compound & symmetry & system & theory & remark & result & experimental value \\
\hline
aluminium arsenide & - & -2% biaxial strain in the (001) plane & MACE-MPA-0 (machine-learned potential) & - & energy relative to the unstrained structure 5.830 meV/atom; mean in-plane normal stress in the tension-positive convention -1.998 GPa & - \\
TiMo & Cmmm, orthorhombic & - & SevenNet-l3i5 (machine-learned potential) & - & volume per atom 16.1 A^3/atom & - \\
RbInS2 & I-42d & at 1.5 GPa & GGA-PBEsol & - & a-axis length 7.334 Å; length of lattice vector c 8.263 Å; calculated density 3.952 g/cm³; avg. NN distance r$_{NN}$ 2.638 Å; shortest In–neighbor distance in the first coordination shell 2.451 Å; maximum first-shell In–neighbour separation r$_{max}$ 2.451 Å & - \\
Co$_{2}$Ni$_{2}$PtSi$_{3}$ & Pm, monoclinic & on the lattice of Co2Ni2GeSi3 & GGA-PBE & - & electronic density of states near the Fermi level (within about 0.2 eV) 0.842 states/eV per atom; spin polarization ratio near the Fermi energy -7.97 %; maximum atom-resolved spin moment 0.437 μ_B & - \\
double perovskite Ba$_{2}$LuNbO$_{6}$ & - & - & GGA-PBE & doubtful & lowest zone-centre optic mode frequency (negative when imaginary) 35.64 cm^-1 & - \\
B2 TiCu & - & started as CsCl type & GGA-PBE & - & magnetic moment per atom 0.43 Bohr magnetons per atom & - \\
Ru3Ir2Co & P-3m1 & - & GGA-PBEsol & - & electronic density of states near the Fermi level (within about 0.2 eV) 1.057 states/eV per atom; spin polarization ratio near the Fermi energy -7.00 %; maximum atom-resolved spin moment 1.269 μ_B & - \\
cobalt thiophosphate & C2/m, monoclinic & - & rVV10 & - & electronic density of states near the Fermi level (within about 0.2 eV) 0.321 states/eV per atom; spin polarization ratio near the Fermi energy 94.35 %; maximum atom-resolved spin moment 0.834 μ_B & ordered moment = 3.4 μB (monoclinic layered van der Waals, for Co, neutron diffraction) \\
BaAl$_{2}$SnO$_{6}$ & P4/mmm, tetragonal & - & PW91 & - & E$_{form}$ -2.30 eV atom⁻¹ & - \\
Sn$_{2}$Si$_{6}$C$_{7}$Ge & P3m1, trigonal & - & GGA-PBE & - & a-axis length 3.287 Å; length of lattice vector c 22.26 Å; calculated density 4.486 g/cm³; avg. NN distance r$_{NN}$ 1.972 Å; shortest Ge–neighbor distance in the first coordination shell 2.307 Å; maximum first-shell Ge–neighbour separation r$_{max}$ 2.412 Å & - \\
HfWTi2Si4 & Pm & +3% biaxial strain in the (010) plane & r²SCAN & doubtful & energy relative to the unstrained structure 21.09 meV/atom & - \\
In$_{2}$Al$_{4}$N$_{5}$As & P3m1, trigonal & - & r2SCAN+rVV10 & doubtful: it includes the strain energy of another functional's geometry & E$_{form}$ -0.98 eV atom⁻¹ & - \\
Re$_{2}$S$_{3}$Te & P3m1, trigonal & - & LDA & - & electronic density of states near the Fermi level (within about 0.2 eV) 0.855 states/eV per atom; maximum atom-resolved spin moment 0.000 μ_B & - \\
indium(II) sulfide & - & nanosheet, on the lattice of InSe & GGA-PBE & - & avg. NN distance r$_{NN}$ 2.595 Å; out-of-plane distance between the outermost atoms 5.003 Å; ⟨d⟩ from the S site to its 3 NNs 2.595 Å & - \\
CdHgZnTe$_{3}$ & P1, triclinic & Cm order with 71% unlike pairs & GGA-PBE & - & a-axis length 4.563 Å; b 6.485 Å; length of lattice vector c 7.914 Å; calculated density 6.237 g/cm³; avg. NN distance r$_{NN}$ 2.737 Å & - \\
ScGeSbTe$_{4}$ & - & nanosheet & GGA-PBEsol & - & mean 2D Young's modulus 83.44 N/m & - \\
HgZnS2 & P2 & +1.2% uniaxial strain along [001] & GGA-PBEsol & - & maximum first-shell S–neighbour separation r$_{max}$ 2.612 Å; average lateral strain -0.461 % & - \\
beta-Si3N4 & P63/m & +0.5% uniaxial strain along [0001] & r²SCAN & - & volume per atom 10.4 A^3/atom & unstrained Si3N4 (P63/m): volume = 10.39 Å³/atom (150 K, diffraction) \\
HfPtSi & F-43m & +1% uniaxial strain along [001] & GW (G0W0@PBE) & - & calculated direct gap E$_{g}$,dir 2.373 eV & - \\
Pb$_{5}$SSe$_{2}$Te$_{2}$ & R3m, rhombohedral & +2.4% biaxial strain in the (0001) plane & LAK & - & calculated energy gap 0.80 eV & - \\
Ga$_{2}$AlAs$_{3}$ & P3m1, trigonal & - & GW (G0W0@PBE) & - & calculated energy gap 1.24 eV & - \\
TaCr$_{5}$N$_{6}$ & P-6m2, hexagonal & - & MACE-MPA-0 (machine-learned potential) & - & volume per atom 8.7 A^3/atom & - \\
Ba$_{2}$BiVO$_{6}$ & P4/mmm, tetragonal & - & PET-OMat-S (machine-learned potential) & - & C$_{44}$ 57.40 GPa & - \\
FeMn & Pm-3m, cubic & - & WC & - & calculated energy gap 0.00 eV & - \\